Calculated properties

With r²SCAN, we obtain for Fe3Ge in Pm-3m, no. 221 a net magnetization of 1.90 μB per atom. Experimentally, Fe3Ge (Pm-3m) has a net moment of 1.65 μB/atom (by magnetisation measurements). With r²SCAN, we obtain for HgAl5 in P-6m2, no. 187 a crystal density of 5.270 g/cm^3, a mean NN distance of 2.847 angstrom, a lattice parameter along the a axis of 2.873 angstrom, a unit-cell parameter c of 14.79 angstrom and a mean distance between the aluminum site and the 12 closest atoms of 2.897 angstrom. With PBE, we obtain for ScAlO3 in R3c, no. 161 a stiffness matrix element C13 of 89.53 GPa, a stiffness matrix element C33 of 245.6 GPa, a stiffness matrix element C44 of 96.08 GPa, an isotropic Poisson ratio (VRH) of 0.267, a longitudinal acoustic velocity (polycrystalline average) of 8.834 km s⁻¹ and a polycrystalline transverse sound velocity of 4.982 km s⁻¹. Measurements on ScAlO3 (Pnma) find a longitudinal speed of sound of 9.25 km/s (polycrystal, bulk density 4.15 g/cm3) and a transverse speed of sound of 4.86 km/s (polycrystal, bulk density 4.15 g/cm3). Calculations on Hf3ZrO8 in P-4m2, no. 115 (under biaxial strain of -0.8% in the (100) plane) with PBEsol yield a unit-cell parameter c of 10.22 angstrom, a crystal density of 9.629 g/cm^3, a mean NN distance of 2.073 angstrom, a smallest first-neighbour distance of zirconium of 2.069 angstrom, a largest Zr–ligand distance in the first coordination shell of 2.084 angstrom and an out-of-plane strain ε⊥ for the (100) orientation of 0.667 %. Calculations on MgNb3 in Pm-3m, no. 221 with PBEsol yield a near-Fermi-level density of states (DOS, window half-width ≈ 0.2 eV) of 1.348 states/eV per atom and an energy relative to the Pm-3n phase of 9.470 meV per atom. Calculations on a sheet of LuNbSe6 with LDA yield a near-Fermi-level density of states (DOS, window half-width ≈ 0.2 eV) of 0.248 states/eV per atom. Calculations on BN in Fmm2, no. 42 with rev-vdW-DF2 yield a hole conductivity effective mass (directional harmonic mean) of 0.924 m₀. Calculations on HfSnO4 in P-4m2, no. 115 with SCAN yield a calculated bandgap energy of 2.28 eV. With HSE06@PBE, we obtain for Ga3AlO6 in Cm, no. 8 (under biaxial strain of -0.8% in the (001) plane) a calculated bandgap energy of 4.61 eV. In the lab, Al0.5Ga1.5O3 (alloy, monoclinic beta, C2/m) shows a band gap of 5.15 eV (film, XPS energy loss onset). With Stillinger-Weber (force field), we obtain for wurtzite GaN in P6_3mc, no. 186 (+2.4% strain along [1-100], no Poisson relaxation) a lowest zone-centre optic mode frequency (negative when imaginary) of 170.7 1/cm. With PET-OMat-S (machine-learned potential), we obtain for TiSiO4 in Cmmm, no. 65 (under biaxial strain of -1% in the (001) plane) (remark: without LO-TO splitting) a top zone-centre optical mode of 848 1/cm. With PBE, we obtain for L12 Fe3Ga in Pm-3m a stiffness matrix element C12 of 158.4 GPa, a stiffness matrix element C44 of 120.0 GPa, a maximum spin magnetic moment on a single atom of 2.380 μB and an isotropic Poisson ratio (VRH) of 0.347. Experimentally, Fe3Ga (Fm-3m) has an ordered moment of 1.5 μB (for Fe, 298 K, site A). Calculations on SiO2 in P6222 (+3% biaxial strain in the (10-10) plane) with PBEsol yield a strain energy Es of 15.48 meV per atom and an average in-plane stress (σxx + σyy)/2 (tensile > 0) of 6.130 GPa. Calculations on AuIn4 in C2/m with PET-OMat-S (machine-learned potential) yield a modulus of rigidity (Hill average) of 7.39 GPa, a VRH Young's modulus of 20.76 GPa, an isotropic Poisson ratio (VRH) of 0.405, a longitudinal acoustic velocity (polycrystalline average) of 2.361 km s⁻¹, a polycrystalline transverse sound velocity of 0.943 km s⁻¹ and an elastic-constant Debye temperature TD of 107.0 K. Calculations on ZrTiO4 in Pmma, no. 51 (under biaxial strain of -4.5% in the (001) plane) with PET-MAD-S 1.6 (machine-learned potential) yield an average volume per atom of 12.5 Å^3/atom. Calculations on Ta2VSi6 in C222, no. 21 (under biaxial strain of -1.5% in the (001) plane) with SevenNet-l3i5 (machine-learned potential) yield a strain energy Es of 5.340 meV per atom and an average in-plane stress (σxx + σyy)/2 (tensile > 0) of -4.086 GPa. Calculations on Ga2TeSe in P3m1 (-0.8% uniaxial strain along [11-20]) with PBE+D3(BJ) yield a unit-cell parameter c of 32.47 angstrom, a crystal density of 5.306 g/cm^3, a mean NN distance of 2.514 angstrom, a smallest first-neighbour distance of gallium of 2.438 angstrom, a largest Ga–ligand distance in the first coordination shell of 2.642 angstrom and a mean lateral strain ε_lat of 0.186 %. Calculations on Pt2CuAl in P4/mmm, no. 123 (uniaxial strain ε = +3% along [110]) with PBE yield a near-Fermi-level density of states (DOS, window half-width ≈ 0.2 eV) of 0.182 states/eV per atom, a mean magnitude of the group velocity on the Fermi surface of 6.314 10⁵ m/s, a strain energy Es of 7.704 meV per atom and an axial stress under uniaxial loading (tensile positive) of 5.500 GPa. Calculations on Li3SbS4 in I-43m with HSE06 yield a calculated lowest direct band-gap energy E_dir of 3.010 eV. With PBEsol, we obtain for Co6AgNi in P-6m2 a near-Fermi-level density of states (DOS, window half-width ≈ 0.2 eV) of 0.821 states/eV per atom, a spin polarization around the Fermi energy of -64.46 % and a maximum spin magnetic moment on a single atom of 1.709 μB. With LDA, we obtain for HgZnS2 in P3m1, no. 156 a lattice parameter along the a axis of 3.906 angstrom, a unit-cell parameter c of 32.67 angstrom, a crystal density of 6.349 g/cm^3, a mean NN distance of 2.370 angstrom, a smallest first-neighbour distance of zinc of 2.283 angstrom and a largest Zn–ligand distance in the first coordination shell of 2.360 angstrom. Calculations on Sc5FeSb3 in P6_3/mcm, no. 193 with PBE yield a crystal density of 5.620 g/cm^3, a mean NN distance of 2.809 angstrom, a lattice parameter along the a axis of 8.628 angstrom and a unit-cell parameter c of 5.920 angstrom. Calculations on Li2PbIn in P4/mmm, no. 123 with PET-OMAD-S (machine-learned potential) yield an average volume per atom of 20.2 Å^3/atom. With PBE, we obtain for BaFeSTe in Pmm2, no. 25 (remark: doubtful) an average volume per atom of 28.4 Å^3/atom.